DFT results

SrMgPd2Ga (I-4m2); PET-OMAD-S (machine-learned potential); volume 20.4 Å^3/atom
NbS (#187); DFT (r2SCAN); volume 15.6 Å^3/atom; vs expt.: volume = 15.55 Å³/atom (diffraction)
KLiBe$_2$P$_2$ (#164); DFT (PBEsol); compression modulus 50 GPa
Mg$_7$BeSe$_8$ (#156); PET-OMat-S+D3(BJ) (machine-learned potential); polycrystalline transverse sound velocity 2.165 km/s; Debye temperature Θ$_D$ from the average sound velocity 249.7 K